DFT results

According to HSE06, AlNiPt2 (P4/mmm, no. 123) has a density of states N(E) averaged over approximately E_F ± 0.2 eV of 0.648 states/eV per atom, a Fermi velocity averaged over the Fermi surface of 3.798 10⁵ m/s, a Voigt–Reuss–Hill shear modulus of 84.63 GPa, an E_Hill of 226.3 GPa, an elastic stiffness coefficient c11 of 322.4 GPa and an elastic stiffness coefficient c12 of 199.5 GPa.
According to LDA (VWN), copper aluminium ditelluride (CuAlTe2) (R3m, no. 160) (+4.5% uniaxial strain along [1-100]) has a density of states N(E) averaged over approximately E_F ± 0.2 eV of 0.122 states/eV per atom.
At the vdW-DF3-opt1 level, WRh2Cu (I4/mmm) shows a density of states N(E) averaged over approximately E_F ± 0.2 eV of 0.457 states/eV per atom and a Fermi velocity averaged over the Fermi surface of 5.489 10⁵ m/s.
At the optB88-vdW level, Au2BaLaZn2 (P-3m1, no. 164) shows a density of states N(E) averaged over approximately E_F ± 0.2 eV of 0.653 states/eV per atom.
According to AM05+SOC, AlFeMnW (F-43m, no. 216) has a density of states N(E) averaged over approximately E_F ± 0.2 eV of 0.266 states/eV per atom.
According to HSE06, Lu2SbTe (R3m) has a density of states N(E) averaged over approximately E_F ± 0.2 eV of 0.494 states/eV per atom and a Fermi velocity averaged over the Fermi surface of 4.215 10⁵ m/s.
According to PBEsol, Au2In (I4/mcm, no. 140) has a density of states N(E) averaged over approximately E_F ± 0.2 eV of 0.288 states/eV per atom, a Voigt–Reuss–Hill shear modulus of 32.15 GPa, an E_Hill of 87.58 GPa, an elastic stiffness coefficient c11 of 170.5 GPa, an elastic stiffness coefficient c12 of 104.8 GPa and an elastic stiffness coefficient c13 of 79.37 GPa.
At the HSE06 level, Au5Sn (C2/m) shows a density of states N(E) averaged over approximately E_F ± 0.2 eV of 0.225 states/eV per atom.
At the HSE06+D3(BJ) level, Pt2Se3Te (P3m1) (+1% uniaxial strain along [1-100]) shows a density of states N(E) averaged over approximately E_F ± 0.2 eV of 0.216 states/eV per atom, a strain energy per atom of 0.938 meV/atom and a uniaxial stress σ (positive in tension) of 1.537 GPa.
According to r²SCAN, AgCd6Pt (Amm2, no. 38) has a density of states N(E) averaged over approximately E_F ± 0.2 eV of 0.303 states/eV per atom.
According to TM, φ-AgIn2 (I4/mcm) has a density of states N(E) averaged over approximately E_F ± 0.2 eV of 0.395 states/eV per atom.
At the HSE06 level, gupeiite (triiron silicide) (-3.6% uniaxial strain along [110]) shows a density of states N(E) averaged over approximately E_F ± 0.2 eV of 0.243 states/eV per atom, a spin polarization around the Fermi energy of -3.17 % and a maximum atom-resolved spin moment of 2.938 Bohr magnetons. Measurements on unstrained Fe3Si (DO3 ordered, Fm-3m) find an ordered moment of 1.35 μB (for Fe, polarized neutron diffraction).
According to PBEsol, CCu2LaRu2 (P4/mmm, no. 123) has a density of states N(E) averaged over approximately E_F ± 0.2 eV of 0.809 states/eV per atom, a Voigt–Reuss–Hill shear modulus of 67.70 GPa, an E_Hill of 179.9 GPa, an elastic stiffness coefficient c11 of 366.2 GPa, an elastic stiffness coefficient c12 of 93.38 GPa and an elastic stiffness coefficient c13 of 118.2 GPa.
According to LDA, TiN (P-62m) (on the lattice of TiO) has a density of states N(E) averaged over approximately E_F ± 0.2 eV of 0.815 states/eV per atom.
At the HSE06 level, TaNb2WP4 (Pmm2) shows a density of states N(E) averaged over approximately E_F ± 0.2 eV of 0.328 states/eV per atom.
At the PBEsol level, AuNi4 (C2/m, no. 12) (remark: doubtful: it relaxed to a cell whose proportions differ from the given one's by over 8%) shows a density of states N(E) averaged over approximately E_F ± 0.2 eV of 1.544 states/eV per atom, a spin polarization around the Fermi energy of -76.42 %, a Voigt–Reuss–Hill shear modulus of 74.90 GPa, an E_Hill of 200.5 GPa, a maximum atom-resolved spin moment of 0.694 Bohr magnetons and a Poisson's ratio (Voigt–Reuss–Hill average) of 0.338.
According to HSE06, C4TiW3 (Cmmm, no. 65) has a density of states N(E) averaged over approximately E_F ± 0.2 eV of 0.343 states/eV per atom.
According to PBEsol, Hg4Se2SnTe3 (R3m, no. 160) has a density of states N(E) averaged over approximately E_F ± 0.2 eV of 0.337 states/eV per atom.
According to LDA, Zr4CdSiC2 (P-6m2) (on the lattice of Zr4InSiC2) has a density of states N(E) averaged over approximately E_F ± 0.2 eV of 0.533 states/eV per atom.
According to AM05, Al4Ni (R-3m, no. 166) (on the lattice of AgAl4) has a density of states N(E) averaged over approximately E_F ± 0.2 eV of 0.421 states/eV per atom.
At the WC level, nickel monosilicide (NiSi) (Imma, no. 74) (on the lattice of NiAl) shows a density of states N(E) averaged over approximately E_F ± 0.2 eV of 0.595 states/eV per atom and a Fermi velocity averaged over the Fermi surface of 4.253 10⁵ m/s.
According to HSE06, IrRh2V (P4/mmm, no. 123) has a density of states N(E) averaged over approximately E_F ± 0.2 eV of 0.361 states/eV per atom and a Fermi velocity averaged over the Fermi surface of 6.571 10⁵ m/s.
According to HISS, NiInCu2 (I-4m2) has a density of states N(E) averaged over approximately E_F ± 0.2 eV of 0.285 states/eV per atom and a Fermi velocity averaged over the Fermi surface of 11.66 10⁵ m/s.
According to PBEsol, B2Nb4PSn (P-6m2, no. 187) has a density of states N(E) averaged over approximately E_F ± 0.2 eV of 0.385 states/eV per atom, a Voigt–Reuss–Hill shear modulus of 113.1 GPa, an E_Hill of 282.6 GPa, an elastic stiffness coefficient c11 of 301.8 GPa, an elastic stiffness coefficient c12 of 109.7 GPa and an elastic stiffness coefficient c13 of 138.2 GPa.
According to PBEsol, WCo3Si4 (R3) has a density of states N(E) averaged over approximately E_F ± 0.2 eV of 0.747 states/eV per atom, a Voigt–Reuss–Hill shear modulus of 95.07 GPa, an E_Hill of 248.7 GPa, an elastic stiffness coefficient c11 of 342.0 GPa, an elastic stiffness coefficient c12 of 134.5 GPa and an elastic stiffness coefficient c13 of 159.0 GPa.
At the LDA level, C2CuN2S2 (C2/m, no. 12) shows a density of states N(E) averaged over approximately E_F ± 0.2 eV of 0.773 states/eV per atom and a maximum atom-resolved spin moment of 0.001 Bohr magnetons. In experiments on C2CuN2S2 (triclinic chain structure, P-1), the ordered moment is 0.3 μB (for Cu, 1.4 K, powder neutron diffraction).
According to PBEsol, MgSe3Sn2 (P-3m1, no. 164) has a density of states N(E) averaged over approximately E_F ± 0.2 eV of 0.035 states/eV per atom.
According to r2SCAN+rVV10, CoITe (Pmmn, no. 59) (+2.4% uniaxial strain along [100], other dimensions held) has a density of states N(E) averaged over approximately E_F ± 0.2 eV of 0.332 states/eV per atom, a strain energy per atom of 5.897 meV/atom and a uniaxial stress σ (positive in tension) of 2.949 GPa.
At the SG4 level, Ti2W3 (R-3m) shows a density of states N(E) averaged over approximately E_F ± 0.2 eV of 1.123 states/eV per atom.
At the SCAN+rVV10 level, C15 TaV2 (Fd-3m, no. 227) (-1.6% biaxial strain in the (111) plane) shows a density of states N(E) averaged over approximately E_F ± 0.2 eV of 1.327 states/eV per atom, a strain energy per atom of 3.232 meV/atom and an average in-plane stress (σ_xx + σ_yy)/2 (tensile > 0) of -3.528 GPa.
According to HSEsol, GaSc2Zr (P4/mmm, no. 123) has a density of states N(E) averaged over approximately E_F ± 0.2 eV of 0.633 states/eV per atom, a Fermi velocity averaged over the Fermi surface of 3.886 10⁵ m/s, a Voigt–Reuss–Hill shear modulus of 55.87 GPa, an E_Hill of 137.5 GPa, an elastic stiffness coefficient c11 of 152.7 GPa and an elastic stiffness coefficient c12 of 33.57 GPa.
At the SCAN+rVV10 level, platinum ditelluride (PtTe2) (I4/mmm, no. 139) shows a density of states N(E) averaged over approximately E_F ± 0.2 eV of 0.632 states/eV per atom.